Formula; Space group; Case; Theory; Remark; Result; measured
Pt₈Al; -; film with its surfaces parallel to the (100) planes, about 8 Å thick ({110} on the underlying cubic axes), with Ni for the outermost Pt; GGA-PBEsol; -; "mean distance to the closest neighbouring atom 2.494 Å; thickness excluding van der Waals radii 6.313 Å; substituent–host nearest-neighbor distance in the film 2.432 Å"; -
Ca₆VO₈; Fm3̄m, #225; -; GGA-PBEsol; -; "spin polarisation in the vicinity of the Fermi level 98.74 %; highest spin magnetic moment among all atomic sites 0.834 Bohr magnetons"; -
Hf₃ZrC₃N; Cm, #8; neutral C vacancy (site 3 of 6), 48-atom cell, from the pure elements; MS0; doubtful: it includes the strain energy of another functional's geometry; formation enthalpy 1.6 eV; -
Mg₄Pd₂Ag₃; P3̄m1, #164; Cd substitutional on Mg (next to 7 Ag, 4 Mg and 3 Pd), 1 in 16; SevenNet-l3i5 (machine-learned potential); -; energy of substitution 0.4 eV; -
BiSb₃S₂Se₂Te₂; Cm, #8; -; PBEsol+D3; doubtful: it includes the strain energy of another functional's geometry; Sb₂SSeTe–Bi₂SSeTe mixing energy (C2/m endmembers as reference) -1.382 meV/atom; -
TiMn₂Pt; P4/mmm, #123; -; r²SCAN+rVV10; -; "DOS within ~0.4 eV of EF 0.910 states/eV per atom; highest spin magnetic moment among all atomic sites 3.774 Bohr magnetons"; -
KAsSeO₆; P312, #149; -; GGA-PBEsol; -; electron effective mass 0.62 m0; -
IrNiO₄(110); I4₁md, #109; 8.8 Å film; HSE; doubtful; ionisation energy 7.2 eV; -
BaNb2O6; Pbam; -; HISS; -; "theoretical largest Eg near the Fermi energy 4.882 eV; theoretical energy of the lowest unoccupied state relative to the highest occupied state 4.882 eV"; BaNb2O6 (C2221): band gap = 3.84 eV (powder, diffuse reflectance)
CdIn₂GeAs₄(100); I4̄2m, #121; 15.1 Å film; GGA-PBEsol; -; theoretical bandgap energy 0.0 eV; -
Pt₅Cu(110); P4/mmm, #123; 7.8 Å film; PET-OMat-S (machine-learned potential); -; E_surf 1.9 J m-2; -
Zn₂WCu₁₂; C2/m, #12; -; PET-OMat-S (machine-learned potential); -; "transverse sound velocity vt of the polycrystalline aggregate 1.997 km s⁻¹; Debye temperature ΘD from the average sound velocity 288.6 K"; -